Calculated properties

ZrTiS2Se2 (Pm), sheet, 1 layer / PBE+D3(BJ) / electron work function 5.43 eV
C (carbon) (R-3m) / r2SCAN+rVV10 / mean atomic volume 9.0 Å3/atom [observed: C (Fd-3m): volume 5.67 Å³/atom (293 K, diffraction)]
AlBAs₂ (R3m), (11-20) surface, 5.5-Å-thick slab / PBE0@PBE / calculated direct gap Eg,dir 1.804 eV
ordered W₀.₇₅Mo₀.₂₅O₃ (P4mm) / HSE06@PBE / calculated widest band gap in the vicinity of the Fermi level 1.790 eV / calculated energy separation between the highest filled and lowest empty states 1.790 eV
rutile GeO2 (P42/mnm), (100) surface, 4.5 Å film / LAK / calculated direct gap Eg,dir 3.327 eV [observed: bulk GeO2 (rutile, P42/mnm): band gap 4.6 eV (single crystal, spectroscopic ellipsometry)]
ordered InAs₀.₅Sb₀.₅ (P3m1), neutral Sb antisite on the In site (SbIn) (next to 1 As and 3 Sb), 36-atom cell, chemical potentials of the pure elements / DFT-LDA (remark: doubtful: it includes the strain energy of another functional's geometry) / formation energy E_f 1.30 eV
Al₂CS (R-3m), (11-20) surface, 9.6-Å-thick slab / PBE+D4 (remark: doubtful: it includes the strain energy of another functional's geometry) / surface formation energy 1.90 J/m²
cobalt nickel silicide (CoNiSi₄) (P4/mmm) / GGA-PBEsol / mean atomic volume 12.6 Å3/atom
In₂GaNAs₂ (Imm2), (100) surface, 7.8-Å-thick slab / r2SCAN meta-GGA (remark: doubtful: it includes the strain energy of another functional's geometry) / surface formation energy 0.37 J/m²
B3 aluminum antimonide / HSE06@PBE / calculated widest band gap in the vicinity of the Fermi level 1.760 eV / calculated energy separation between the highest filled and lowest empty states 1.760 eV [observed: band gap 1.6 eV (sphalerite, 298 K)]
Hf₅NbCN₅ (P3m1), substitutional vanadium on the Hf site (site 4 of 5), 1 out of 15 / r2SCAN+D3(BJ)-ATM / average DOS within approximately ±0.4 eV of the Fermi level 0.300 states/eV per atom
ordered Mg₀.₅Zn₀.₅O (P3m1), substitutional N on the O site (NO) (next to 1 Mg and 3 Zn), 8.33% N-doped / GGA-PBE / total spin magnetic moment of the cell 1 μB / largest local magnetic moment (spin contribution) 0.475 μB
Lu2Si2O7 (C2/m), (110) surface, 15.9 Å film / GGA-PBE (remark: doubtful: it includes the strain energy of another functional's geometry) / surface formation energy 0.91 J/m²
WMoTe4 (Pmmn) / DFT-LDA (remark: doubtful) / hole eff. mass (directional harmonic avg.) 1.487 m_0
magnesium manganese molybdenum nitride (MgMnMo₂N₄) (P-3m1), (11-20) surface, 5.7-Å-thick slab / SevenNet-l3i5 (machine-learned potential) / surface formation energy 1.87 J/m²
ThAl3 (P63/mmc), neutral C interstitial, 24-atom cell, Th-rich / PET-OMat-S (machine-learned potential) / formation energy E_f 0.94 eV